DFT results

crystal & symmetry & case & method & remark & result & measured \\
\hline
rhombohedral InScY₂N₄ & R3m & - & LDA & doubtful: it includes the strain energy of another functional's geometry & formation energy -1.83 eV per atom & - \\
Ag2Cr3S6Te & P-62m & - & r²SCAN & - & density of states within about 0.4 eV of the Fermi level 0.343 states/eV per atom; spin polarisation near the Fermi level 77.52 %; largest spin moment on one atom 0.851 μB & - \\
NaBiTi2O6 & R3 & - & mBJ & doubtful & mean electron effective mass 1.85 electron masses & - \\
orthorhombic CrNbP & Pnma & Zr_Nb, doped with 25% zirconium & GGA-PBE & - & mean distance from the doped site to its 13 nearest neighbours 2.861 Å & - \\
monoclinic AlBP₂ & Cm & (010)-oriented surface, 8.3 Å thin film & r²SCAN & - & work function 5.16 eV & - \\
monoclinic ZrSeS₂ & Pm & isolated sheet, 1L & LDA & - & cleavage energy 0.22 J/m² & - \\
hexagonal MoNbS₄ & P6̄m2 & neutral Hᵢ, cell size N_atoms = 24 & GGA-PBEsol & - & density of states within about 0.4 eV of the Fermi level 0.268 states/eV per atom & - \\
hexagonal WSSe & P6̄m2 & - & LDA & - & theoretical widest gap near the Fermi level 0.634 eV; theoretical gap between filled and empty levels 0.634 eV & WSSe (P3m1): optical gap 1.89 eV (film, 1 layer, 4 K, reflectance contrast and photoluminescence) \\
monoclinic ZrHfO₄ & Pc & - & LDA & - & theoretical widest gap near the Fermi level 3.847 eV; theoretical gap between filled and empty levels 3.847 eV & - \\
C & Fd-3m & (110) surface, 7.5 Å film, hydrogen-capped & GGA-PBEsol & - & electron affinity 1.04 eV & - \\
fcc Pd & - & (001)-oriented surface, 7.8 Å thin film & PW91 & - & density of states within about 0.2 eV of the Fermi level 2.095 states/eV per atom & - \\
tetragonal TiHfPb₂O₆ & P4mm & neutral V_Ti, cell size N_atoms = 40 & GGA-PBEsol & doubtful & largest spin moment on one atom 0.529 μB & - \\
rhombohedral Ta₄Sn₃CaO₁₄ & R3̄m & - & SevenNet-0 (machine-learned potential) & - & elastic Debye temperature 443.8 K & - \\
monoclinic TiZrHfN₃ & C2 & - & LDA & - & theoretical band gap 0.00 eV & - \\
FeAsTe₃ & - & isolated sheet & GGA-PBE & - & net magnetic moment 0.15 μB per atom & - \\
ScLaBiAlO6 & R3 & - & WC & doubtful: it includes the strain energy of another functional's geometry & energy of mixing from ScBi2AlO6 and ScLa2AlO6 in the R3 structure 8.684 meV/atom & - \\
In2O3 & Pbcn & (100) surface, 8.0 Å film & GGA-PBEsol & - & surface energy 1.13 J/m² & - \\
trigonal Al₂GaSb₃ & P3m1 & neutral V_Sb (next to 1 Al and 3 Ga), 24-atom cell, chemical potentials of the pure elements & r²SCAN & doubtful: it includes the strain energy of another functional's geometry & formation energy 3.38 eV & - \\
orthorhombic ZnBaOS & Cmcm & (100)-oriented surface, 5.9 Å thin film & SevenNet-l3i5 (machine-learned potential) & - & surface energy 0.56 J/m² & - \\
triclinic LaB₂O₄Br & P1̄ & - & MACE-MPA-0 (machine-learned potential) & - & volume 14.5 Å³ per atom & - \\
orthorhombic Ni₂CoTiSi₂ & Pmc2₁ & - & PET-OMat-S (machine-learned potential) & without LO-TO splitting & highest zone-center phonon frequency 454 cm⁻¹ & - \\
orthorhombic SnCd₂O₄ & - & (010)-oriented surface, 14.9 Å thin film & GGA-PBEsol & - & electron affinity 5.38 eV & - \\
LuNi2Si2 & I4/mmm & neutral Ni vacancy, under -1% of biaxial strain in the (001) plane, 25-atom cell, from the pure elements & MACE-MPA-0 (machine-learned potential) & - & formation energy 1.67 eV & - \\
8H-SiC & P6₃mc & - & WC & - & theoretical widest gap near the Fermi level 1.731 eV; theoretical gap between filled and empty levels 1.731 eV & band gap 2.86 eV (8H, indirect, exciton gap) \\